Simulation summary

Q: What does r2SCAN give for the Ca₃MoO₆ (1 0 0) surface (space group P2₁/c)?
A: The surface energy is 1.03 J/m2.

Q: What does r2SCAN give for the MnFeGa₂ (2 2 1) surface (space group P4/mmm)?
A: The work function is 4.32 eV.

Task: estimate the LDA result for Ta₂S (space group Pbcm).
Answer: magnetic moment 0.00 μB/atom

Q: What does RPBE give for the CaPdSb (1 0 1) surface (space group Pnma)?
A: The adsorption energy of OH by RPBE is -1.00 eV, the adsorption energy of OOH by RPBE is 2.20 eV and the adsorption energy of OH less that of OOH by RPBE is -3.196 eV.

Task: estimate the r2SCAN result for Be₅Te₃Se₂ (space group I4̄m2).
Answer: bulk modulus 66 GPa

Task: estimate the r2SCAN result for Mg₃ZnS₄ (space group Pmn2₁).
Answer: magnetic moment 0.00 μB/atom

Task: estimate the evGW0 from r2SCAN result for GaAs (gallium(III) arsenide).
Answer: least direct gap by evGW0 1.45 eV
Experiment gives it a band gap of 1.42 eV (zincblende, 297 K, earlier measurement quoted from literature).

Task: estimate the the study of adsorption in HSE06+D4 (starting from r2SCAN's structures) result for the chalcopyrite cadmium tin phosphide (0 0 1) surface (space group I4̄2d).
Answer: adsorption energy of CO by HSE06+D4 -0.30 eV